We ran the Hubbard-I limit (on PBEsol, with multiplets scaled to measurement) on monoclinic Tb2Ir2CuBe (C2/m) and found that its valence state of the f-block ion (Hubbard-I limit) is 3 and its VB → f electron transfer energy in the Hubbard-I limit is 3.5 eV.

We ran r²SCAN on LiNi3C (Pm-3m) (remark: the magnetic order is undecided) and found that its largest atomic magnetic moment is 0.27 Bohr magnetons, its spontaneous magnetization is 0.20 T, its absolute value of the spin polarization at EF is 70 % and its ferromagnetic stabilization energy relative to the lowest competing magnetic order is 3 meV per magnetic atom.

We ran r2SCAN+U on orthorhombic Ni2PtO4 (Cmmm) and found that its ferromagnetic stabilization energy at fixed geometry is -85.9 meV per magnetic atom, its Δ(E_AFM − EFM) per +1% volumetric strain is 3.13 meV per magnetic atom, its volume change on going from antiparallel to parallel spin order is 0.93 %, its FM/AFM ratio of local magnetic moment magnitudes is 1.03, its proportion of the energy gain from antiparallel spin ordering removed by expanding the cell volume by 1% is 3.6 % and its energy of the ferromagnetic state relative to the antiferromagnetic state at the same geometry is 86 meV per magnetic atom.

We ran PBE on orthorhombic CrN (Pmmn) and found that its bulk elastic modulus is 251 GPa. In the lab, CrN (Pnma) shows a bulk modulus of 243 GPa (zero-pressure modulus from compression).

We ran r²SCAN on tetragonal NaMoSi2O6 (I4/m) and found that its magnetization M is 0.00 Bohr magnetons per atom.

When hexagonal RbSrYF6 (P-6) is calculated with HSE06, the magnetization M is 0.00 Bohr magnetons per atom.

We ran r2SCAN+rVV10 on FeAsO3 (R-3) and found that its calculated smallest direct gap is 1.35 eV.

We ran r²SCAN on tetragonal ZrSCl (I-4m2) and found that its crystallographic density Dx is 3.65 g/cc, its decomposition energy ΔEd (compound minus competing phases) is 79 meV per atom and its cohesive energy of the solid is 5.18 eV/atom.

When hexagonal KLuS2 (P63/mmc) is calculated with r²SCAN, the crystallographic density Dx is 4.67 g/cc and the cohesive energy of the solid is 4.91 eV/atom.

We ran PBEsol on Heusler Au2TiIn and found that its magnetization M is 0.00 Bohr magnetons per atom.

When monoclinic V2O3H(OH)2 (C2/m) is calculated with r²SCAN, the cell volume per atom is 8.4 A^3/atom.

When trigonal LiLaCdAs2 (P-3m1) is calculated with HSE06, the calculated smallest direct gap is 1.19 eV.